PbSnMgTe3 (Imm2) was studied in DFT-HSE06, where its calculated smallest direct gap equals 1.347 eV. Li3N (P6/mmm) (+2.4% biaxial strain in the (0001) plane) was studied in GW (G₀W₀@PBE), where its calculated smallest direct gap equals 1.920 eV. Within DFT-HSE06, Ba3Sn2O7 (Cmmm) (-1.6% biaxial strain in the (100) plane) is found to have a calculated smallest direct gap of 3.717 eV. C18H8N4O2 (C2/m, no. 12) (at 0.5 GPa) was studied in DD-r2SCANH, where its calculated smallest direct gap equals 3.845 eV. Within HSE12s, Sr2CdSb2 (Cmc21, no. 36) (lattice fixed to that of Ba2CdSb2) is found to have a calculated smallest direct gap of 0.965 eV. Within M06-2X, CdI2-type SiS2 (P-3m1) (at 2 GPa) is found to have a calculated smallest direct gap of 5.157 eV. UCdO4 (Cmmm, no. 65) was studied in WC, where its calculated smallest direct gap equals 2.043 eV. Within DFT-HSE06, PbMgF4 (Cmcm) is found to have a calculated smallest direct gap of 6.633 eV. CsCdCoH6 (P312) (at 9 GPa) was studied in DFT-HSE06, where its calculated smallest direct gap equals 4.231 eV. Within DFT-r2SCAN, Al2Ti2O7 (C2/c) (+2.25% uniaxial strain along [001], other dimensions held) is found to have a calculated smallest direct gap of 4.110 eV. GaIn5P3Sb3 (Pmm2) was studied in DFT-HSE06, where its calculated smallest direct gap equals 0.387 eV. Within r2SCAN0, Al2SiO5 (Pnnm) is found to have a calculated smallest direct gap of 7.930 eV. As measured, it has a band gap of 9.2 eV (andalusite, 300 K, normal-incidence specular reflectance). Within DFT-HSE06, Hg4ZnSeTe4 (Cm, no. 8) (lattice fixed to that of Cd4ZnSeTe4) is found to have a calculated smallest direct gap of 0.297 eV. Within DFT-HSE06, GeAsSe (Pnna, no. 52) is found to have a calculated smallest direct gap of 2.387 eV. NaCa2GaO4 (I-42m) was studied in HSE12, where its calculated smallest direct gap equals 5.326 eV. CsCl-type CsBr (Pm-3m) (-2.4% biaxial strain in the (110) plane) was studied in GW (G₀W₀@r2SCAN), where its calculated smallest direct gap equals 7.008 eV. As measured, unstrained CsBr (Pm-3m) has a band gap of 7.3 eV. Within DFT (LDA), CdSnF6 (R-3, no. 148) is found to have a calculated smallest direct gap of 3.605 eV. CB4Cl6O (R3m, no. 160) (at 2 GPa) was studied in MN12-SX, where its calculated smallest direct gap equals 5.447 eV. Within DFT-HSE06, orthorhombic CaZrO3 (Pnma) (+2.4% biaxial strain in the (010) plane) is found to have a calculated smallest direct gap of 5.495 eV, an energy relative to the unstrained cell of 15.26 meV/atom and a mean in-plane stress, positive in tension of 7.941 GPa. Mg2AlSbN4 (Pmn21) (-1.5% uniaxial strain along [001]) was studied in DFT-HSE06, where its calculated smallest direct gap equals 3.122 eV, its hole mass (harmonic mean over directions) equals 0.654 m_e, its energy relative to the unstrained cell equals 1.914 meV/atom and its uniaxial stress, positive in tension equals -3.123 GPa. CHN5O3 (Cc, no. 9) (-0.8% uniaxial deformation along [001]) was studied in DD-r2SCANH, where its calculated smallest direct gap equals 7.108 eV. Within DSH, Mg3CdZn2Te6 (Cm, no. 8) is found to have a calculated smallest direct gap of 2.809 eV. Within DFT-HSE06, monoclinic zinc tungstate is found to have a calculated smallest direct gap of 4.489 eV. Sn6H16O4P2 (P-1, no. 2) ((100) biaxial strain, ε_∥ = +1.5%, ε_⊥ = 0) was studied in r2SCAN+D3(BJ), where its calculated smallest direct gap equals 2.828 eV.